First-principles data

| Crystal | Symmetry | Case | Functional | Remark | Result | experimental value |
|---|---|---|---|---|---|---|
| monoclinic Mo<sub>4</sub>SSe<sub>7</sub> | Pm | - | PBE+D3(BJ) | - | D<sub>calc</sub> 6.897 g/cm^3; mean nearest-neighbor separation 2.495 Å; lattice parameter a 5.647 Å; lattice parameter b 3.261 Å; c lattice constant 12.66 Å; lattice parameter β (conventional cell) 90.01 ° | - |
| tetragonal BaCdAsF | P4/nmm | - | PBEsol | - | D<sub>calc</sub> 6.286 g/cm^3; mean nearest-neighbor separation 2.701 Å; lattice parameter a 4.379 Å; c lattice constant 9.467 Å; mean As-site bond distance (CN = 4) 2.761 Å | a = 4.401 Å (powder) |
| orthorhombic SmLaRh<sub>2</sub>Cu<sub>2</sub> | Imm2 | - | PBEsol | - | D<sub>calc</sub> 9.974 g/cm^3; mean nearest-neighbor separation 2.693 Å; lattice parameter a 4.922 Å; lattice parameter b 5.556 Å; c lattice constant 7.576 Å; mean Cu-site bond distance (CN = 6) 2.588 Å | - |
| trigonal Cd<sub>8</sub>S<sub>7</sub>Se | P3m1 | - | PBEsol | - | D<sub>calc</sub> 4.949 g/cm^3; mean nearest-neighbor separation 2.533 Å; lattice parameter a 4.149 Å; c lattice constant 27.07 Å; mean Cd-site bond distance (CN = 4) 2.540 Å | - |
| Zn2CdPb | F-43m | - | r2SCAN | - | D<sub>calc</sub> 8.627 g/cm^3; lattice parameter a 7.025 Å; mean Zn-site bond distance (CN = 8) 3.042 Å | - |
| trigonal VSiC<sub>2</sub> | P3m1 | AFM, alternating (0001) planes | PBE | - | D<sub>calc</sub> 3.850 g/cm^3; mean nearest-neighbor separation 1.914 Å | - |
| ScBN2 | Pmma | - | rev-vdW-DF2 | - | D<sub>calc</sub> 3.480 g/cm^3; mean nearest-neighbor separation 1.616 Å; lattice parameter a 4.824 Å; lattice parameter b 2.845 Å; c lattice constant 5.827 Å; mean Sc-site bond distance (CN = 3) 2.049 Å | - |
| tetragonal Zr<sub>4</sub>CoAg | I422 | - | PBE | - | D<sub>calc</sub> 7.434 g/cm^3; mean nearest-neighbor separation 2.782 Å; lattice parameter a 6.684 Å; c lattice constant 5.317 Å; mean Ag-site bond distance (CN = 10) 2.807 Å | - |
| Zn3WN4 | P21 | - | PBEsol | - | D<sub>calc</sub> 7.281 g/cm^3; mean nearest-neighbor separation 1.883 Å; lattice parameter a 5.587 Å; lattice parameter b 5.401 Å; c lattice constant 6.592 Å; lattice parameter β (conventional cell) 91.04 ° | - |
| Al3Ga3WO12 | R3 | - | PBEsol | - | D<sub>calc</sub> 6.085 g/cm^3; mean nearest-neighbor separation 1.892 Å; lattice parameter a 8.762 Å; c lattice constant 8.200 Å; mean Al-site bond distance (CN = 7) 2.074 Å | - |
| TaWMo2 | Cmm2 | - | PBEsol | - | D<sub>calc</sub> 14.50 g/cm^3; mean nearest-neighbor separation 2.708 Å; lattice parameter a 3.167 Å; lattice parameter b 4.507 Å; c lattice constant 8.933 Å; mean W-site bond distance (CN = 14) 2.932 Å | - |
| fcc cobalt | - | - | PBE | - | D<sub>calc</sub> 8.999 g/cm^3; mean nearest-neighbor separation 2.487 Å; lattice parameter a 3.517 Å; mean Co-site bond distance (CN = 12) 2.487 Å | density = 8.7 g/cm³ (β, 293 K), a = 3.545 Å (α (fcc), above 422 °C) |
| orthorhombic LiFeSbO<sub>4</sub> | Pnma | - | PBEsol | not the ground state | D<sub>calc</sub> 4.992 g/cm^3; mean nearest-neighbor separation 1.961 Å; lattice parameter a 10.65 Å; lattice parameter b 5.947 Å; c lattice constant 5.218 Å; mean Sb-site bond distance (CN = 4) 1.958 Å | - |
| tetragonal BaCdVO<sub>4</sub> | I4mm | - | LDA | - | D<sub>calc</sub> 6.739 g/cm^3; mean nearest-neighbor separation 2.054 Å; lattice parameter a 3.783 Å; c lattice constant 12.55 Å; mean Cd-site bond distance (CN = 9) 2.618 Å | - |
| hexagonal Cs<sub>2</sub>Zn<sub>3</sub>N<sub>2</sub>O | P6/mmm | - | PBE | - | D<sub>calc</sub> 3.454 g/cm^3; mean nearest-neighbor separation 2.478 Å; lattice parameter a 6.246 Å; c lattice constant 7.200 Å; mean O-site bond distance (CN = 6) 3.606 Å | - |
| hexagonal BAs (boron arsenide) | P6<sub>3</sub>/mmc | - | PBE | - | D<sub>calc</sub> 5.669 g/cm^3; mean nearest-neighbor separation 2.325 Å; lattice parameter a 3.261 Å; c lattice constant 5.454 Å; smallest separation between any boron atom and another atom 2.325 Å | BAs (zincblende, F-43m): density = 5.22 g/cm³ (300 K) |
| trigonal CaMg<sub>2</sub>Sb<sub>2</sub> | P-3m1 | - | r2SCAN | - | D<sub>calc</sub> 3.868 g/cm^3; mean nearest-neighbor separation 2.933 Å; lattice parameter a 4.662 Å; c lattice constant 7.577 Å; mean Sb-site bond distance (CN = 7) 3.041 Å | density = 3.95 g/cm³ (Al2CaSi2 type, direct density measurement), a = 4.649, c = 7.561 Å (polycrystal, powder X-ray diffraction) |
| orthorhombic Ge<sub>3</sub>Si<sub>5</sub> | Pmm2 | - | PBEsol | - | D<sub>calc</sub> 3.548 g/cm^3; mean nearest-neighbor separation 2.375 Å; lattice parameter a 3.898 Å; lattice parameter b 3.901 Å; c lattice constant 11.03 Å; mean Ge-site bond distance (CN = 4) 2.408 Å | - |
| TiSi2O6 | C2 | - | PBEsol | - | D<sub>calc</sub> 2.502 g/cm^3; mean nearest-neighbor separation 1.647 Å; lattice parameter a 9.405 Å; lattice parameter b 4.964 Å; c lattice constant 5.688 Å; lattice parameter β (conventional cell) 91.40 ° | - |
| Rb3YF6 | I4/mmm | - | PBEsol | - | D<sub>calc</sub> 3.270 g/cm^3; mean nearest-neighbor separation 2.312 Å; lattice parameter a 7.006 Å; c lattice constant 9.503 Å; mean Y-site bond distance (CN = 4) 2.141 Å | a = 6.55, c = 9.4 Å (tetragonal) |
| lithium niobate-type TiFeO<sub>3</sub> | - | - | LDA | not the ground state | D<sub>calc</sub> 5.140 g/cm^3; mean nearest-neighbor separation 1.908 Å; lattice parameter a 4.981 Å; c lattice constant 13.69 Å; mean Fe-site bond distance (CN = 6) 2.042 Å | density = 4.9 g/cm³ (wangdaodeite (LiNbO3 type)), a = 5.124, c = 13.747 Å (LiNbO3-type, hexagonal setting, synchrotron powder XRD) |
| orthorhombic Pb<sub>2</sub>SnTiSe<sub>6</sub> | Pmm2 | - | PBE | - | D<sub>calc</sub> 5.724 g/cm^3; mean nearest-neighbor separation 2.603 Å; lattice parameter a 4.656 Å; lattice parameter b 10.45 Å; c lattice constant 6.288 Å; mean radius of the first coordination shell around the selenium site 2.689 Å | - |
| trigonal Pb<sub>2</sub>GeSn | P3m1 | - | PBEsol | - | D<sub>calc</sub> 7.736 g/cm^3; mean nearest-neighbor separation 2.761 Å; lattice parameter a 3.997 Å; c lattice constant 9.399 Å; mean Pb-site bond distance (CN = 4) 3.207 Å | - |
| hexagonal TaReS<sub>2</sub>Se<sub>2</sub> | P-6m2 | - | PBE+D3(BJ) | - | D<sub>calc</sub> 8.447 g/cm^3; mean nearest-neighbor separation 2.490 Å; lattice parameter a 3.332 Å; c lattice constant 12.05 Å; mean Ta-site bond distance (CN = 6) 2.576 Å | - |